DFT results

In the lab, BaAgAs (P63/mmc) shows a volume of 27.32 Å³/atom (diffraction). PET-MAD-S 1.6 (machine-learned potential) predicts that BaAgAs (P63/mmc, no. 194) has an average volume per atom of 28 Å^3/atom.
PET-OMat-S (machine-learned potential) gives HfZrO4 (Pmmn, no. 59) an average volume per atom of 11 Å^3/atom.
MACE-MPA-0 (machine-learned potential) gives IrAl3 (Pm-3m, no. 221) an average volume per atom of 14 Å^3/atom.
LDA predicts that SnGeS4 (I41/a, no. 88) has an average volume per atom of 22 Å^3/atom.
When As2Se3 (C2/m) is measured, the volume is 23.13 Å³/atom (diffraction). rev-vdW-DF2 gives As2Se3 (C2/m, no. 12) an average volume per atom of 24 Å^3/atom.
r2SCAN+D3(BJ) gives Ga2Al4As2PSb3 (Pm, no. 6) an average volume per atom of 25 Å^3/atom.
Experimentally, YVO4 (I41/amd) has a volume of 13.28 Å³/atom (diffraction). LDA gives wakefieldite (YVO4) an average volume per atom of 13 Å^3/atom.
PBE gives Zr3Te2S (R32, no. 155) an average volume per atom of 22 Å^3/atom.
PET-OMAD-S (machine-learned potential) gives GaAlN2 (Pmn21, no. 31) an average volume per atom of 11 Å^3/atom.
PBEsol predicts that Mg3ZnSeS3 (Pm-3m, no. 221) has an average volume per atom of 18 Å^3/atom.
Measurements on MoN (P63mc) find a volume of 10.01 Å³/atom (diffraction). LDA gives MoN (I4/mmm, no. 139) an average volume per atom of 11 Å^3/atom.
MACE-MPA-0 (machine-learned potential) predicts that Cu2Al5 (P-1, no. 2) (remark: doubtful) has an average volume per atom of 15 Å^3/atom.
SevenNet-l3i5 (machine-learned potential) predicts that MgHg2Te3 (I-4m2, no. 119) has an average volume per atom of 36 Å^3/atom.
MACE-MPA-0 (machine-learned potential) predicts that BaSrMoO4 (I4mm, no. 107) has an average volume per atom of 16 Å^3/atom.
PBE predicts that spinel CdFe2O4 has an average volume per atom of 12 Å^3/atom.
PBE predicts that LaTiSi2 (Pmn21, no. 31) has an average volume per atom of 20 Å^3/atom.
PET-OMat-S (machine-learned potential) gives Cd3S2Se (P3m1, no. 156) an average volume per atom of 27 Å^3/atom.
LDA predicts that ZrSSe (R3m) has an average volume per atom of 22 Å^3/atom.
As measured, AlN (P63mc) has a volume of 10.43 Å³/atom (diffraction). r2SCAN+D4 gives wurtzite AlN (P63mc) an average volume per atom of 10 Å^3/atom.
As measured, InI (Cmcm) has a volume of 37.35 Å³/atom (diffraction). PBE predicts that InI (Cmcm, no. 63) has an average volume per atom of 40 Å^3/atom.
PET-OMAD-S (machine-learned potential) predicts that TaP (P63/mmc, no. 194) has an average volume per atom of 15 Å^3/atom.
PBEsol gives Sc2AlInN4 (Cm, no. 8) an average volume per atom of 11 Å^3/atom.
EAM (force field) gives Mo2WAl (Imm2, no. 44) an average volume per atom of 16 Å^3/atom.
PBEsol gives Mg4AlSb (R-3m, no. 166) an average volume per atom of 25 Å^3/atom.
PET-OMat-S (machine-learned potential) gives HfZrS4 (P21/c, no. 14) an average volume per atom of 23 Å^3/atom.
Measurements on LuS (Fm-3m) find a volume of 18.82 Å³/atom (diffraction). PBE+D3(BJ) predicts that rock-salt LuS (Fm-3m, no. 225) has an average volume per atom of 19 Å^3/atom.
r2SCAN+rVV10 gives Cd2AlCr3S8 (R-3m, no. 166) an average volume per atom of 19 Å^3/atom.
PBE predicts that Ag2P2TeS5 (Cm, no. 8) has an average volume per atom of 26 Å^3/atom.
PBEsol predicts that Pb2SSe (P4/nmm, no. 129) has an average volume per atom of 27 Å^3/atom.
PBE predicts that Ni2MnGa (I4/mmm, no. 139) has an average volume per atom of 12 Å^3/atom.
As measured, Si3N4 (P63/m) has a volume of 10.39 Å³/atom (200 K, diffraction). PET-OMat-S (machine-learned potential) predicts that beta-Si3N4 has an average volume per atom of 11 Å^3/atom.
SevenNet-l3i5 (machine-learned potential) predicts that Na3LiS4 (P-6m2, no. 187) has an average volume per atom of 21 Å^3/atom.